| crystal | symmetry | case | method | remark | theoretical band gap [eV] | lab value |
|---|---|---|---|---|---|---|
| silver magnesium vanadium fluoride (Ag24Mg7VF48) | P-1, no. 2 | - | DFT (r2SCAN) | - | 0.0 | - |
| magnesium zinc telluride (MgZn2Te3) | Cc, no. 9 | - | TASK | - | 3.0 | - |
| silver chromium oxide (Ag2CrO2) | P-3m1, no. 164 | - | DFT (r2SCAN) | - | 0.0 | - |
| SrLaPd intermetallic | Cmcm, no. 63 | - | hybrid DFT (HSE06) | - | 0.0 | - |
| CaGa(HPO4)(PO4)·2H2O | P21 | - | hybrid DFT (HSE06) | - | 6.5 | - |
| MgCdSi2P4 | I-4, no. 82 | - | G0W0 with spin-orbit coupling | - | 2.3 | - |
| AgZnGaTe3 | Cm | - | r2SCAN+rVV10 | - | 0.5 | - |
| gold silicide (AuSi) | Imma, no. 74 | - | DFT (r2SCAN) | - | 0.0 | - |
| magnesium cadmium selenide (MgCdSe2) | P-4m2, no. 115 | - | DD-r2SCANH with spin-orbit coupling | - | 3.0 | - |
| calcite-type GaBO3 | R-3c, no. 167 | - | HSE06 with spin-orbit coupling | - | 6.2 | - |
| tantalum aluminum carbide (Ta3AlC) | Cmcm, no. 63 | - | DFT (r2SCAN) | - | 0.0 | - |
| 4H-SiC | - | start: r²SCAN | GW (G0W0 from r2SCAN) | - | 3.5 | band gap = 3.2 eV (4H, scanning tunnelling spectroscopy) |
| Sb3O2Se3 | I4/mmm, no. 139 | - | hybrid DFT (HSE06) | - | 0.1 | - |
| Sc8Te | I4/mmm | - | r2SCAN+rVV10 | - | 0.0 | - |
| Sb2TeO6 | C2/c, no. 15 | - | hybrid DFT (HSE06) | - | 3.0 | - |
| MnIn31O32 | I4mm | - | HSEsol | - | 1.2 | - |
| mercury cadmium selenide (Hg4CdSe5) | I-4m2, no. 119 | - | HSE06+D3 | - | 0.2 | - |
| Ca23MgZr4O32 | Cmmm | - | r2SCAN0 | - | 6.9 | - |
| LiNbO3-type MgSnO3 | - | - | DFT (r2SCAN) | - | 3.2 | MgSnO3 (phase not stated): optical gap = 3.38 eV (film, direct allowed, spray-deposited from 1:1 Mg:Sn solution, annealed at 500 C, Tauc plot) |
| calcium lanthanum aluminum oxide (CaLaAlO4) | P212121, no. 19 | - | DFT (r2SCAN) | - | 4.3 | - |
| indium telluride (In2Te) | P-3m1, no. 164 | - | hybrid DFT (HSE06) | - | 0.0 | - |
| SrNi2Sb2 | I4/mmm | - | HSE06 with spin-orbit coupling | - | 0.0 | - |
| BeGa2SiN4 | I-42m, no. 121 | - | hybrid DFT (HSE06) | - | 4.7 | - |
| Dy4Te3S4 | C2/m, no. 12 | - | DFT (r2SCAN) | 4f levels left out | 1.7 | - |